{"compound": "YBe2B13", "space_group": "C2/m", "method": "DFT (r2SCAN)", "B0 [GPa]": 193}
{"compound": "ScAlW3O12", "space_group": "P2_13, cubic", "method": "DFT-PBEsol", "B0 [GPa]": 43}
{"compound": "CoPO2Cl3", "space_group": "P21/c", "method": "r²SCAN+U+rVV10", "B0 [GPa]": 19}
{"compound": "Cs2ZnTe2", "space_group": "Pccm", "method": "r²SCAN+rVV10", "B0 [GPa]": 17}
{"compound": "K7CuTa8O24", "space_group": "P4mm", "method": "r²SCAN+U", "B0 [GPa]": 184}
{"compound": "MoTeO6", "space_group": "Pc, monoclinic", "method": "r²SCAN+U", "B0 [GPa]": 81}
{"compound": "K11Zn8InF28", "space_group": "C2/m", "method": "r²SCAN+rVV10", "B0 [GPa]": 67}
{"compound": "Y2Cu2O5", "space_group": "Pnma, orthorhombic", "method": "r²SCAN+U", "B0 [GPa]": 117}
{"compound": "mullite-type Bi2Fe4O9", "method": "DFT (r2SCAN)", "B0 [GPa]": 89, "lab value": "bulk modulus = 74 GPa (X-ray diffraction in a diamond anvil cell)"}
{"compound": "YPt3Cu6Au3", "space_group": "Imm2, orthorhombic", "method": "DFT (LDA)", "B0 [GPa]": 192}
{"compound": "GaSbO4", "space_group": "P2_1/c, monoclinic", "method": "r²SCAN+rVV10", "B0 [GPa]": 212}
{"compound": "Mg5Co2O8", "space_group": "Immm, orthorhombic", "method": "r²SCAN+U", "B0 [GPa]": 156}
{"compound": "Ca4NiSn8P8", "space_group": "R-3m, rhombohedral", "method": "DFT (r2SCAN)", "B0 [GPa]": 57}
{"compound": "Cs3Ca2Cl7", "space_group": "I4/mmm", "method": "r²SCAN+rVV10", "B0 [GPa]": 24}
{"compound": "IrSbI", "space_group": "P-3m1", "method": "r²SCAN+rVV10", "B0 [GPa]": 46}
{"compound": "Dy2Mo3O12", "space_group": "P-421m", "method": "DFT (r2SCAN)", "B0 [GPa]": 68}
{"compound": "CsY2Zr3N6", "space_group": "P-3m1", "method": "r²SCAN+rVV10", "B0 [GPa]": 159}
{"compound": "La2Ir5Ga2", "space_group": "R-3m, rhombohedral", "method": "DFT (r2SCAN)", "B0 [GPa]": 185}
{"compound": "Ba2Mg4Pt2Cu7", "space_group": "R-3m", "method": "DFT (r2SCAN)", "B0 [GPa]": 44}
{"compound": "Co2NbGa", "space_group": "Fm-3m", "method": "DFT (r2SCAN)", "B0 [GPa]": 206}
{"compound": "AlAs", "space_group": "P42/mnm", "method": "r²SCAN+rVV10", "B0 [GPa]": 69, "lab value": "AlAs (zincblende, F-43m): bulk modulus = 77 GPa"}
{"compound": "CsVO2Cl2", "space_group": "Pnma, orthorhombic", "method": "r²SCAN+rVV10", "B0 [GPa]": 16}
{"compound": "CsGdO2", "space_group": "P6_3/mmc, hexagonal", "method": "r²SCAN+rVV10", "B0 [GPa]": 86}
{"compound": "LiPt2Be", "space_group": "Fm-3m, cubic", "method": "DFT (r2SCAN)", "B0 [GPa]": 182}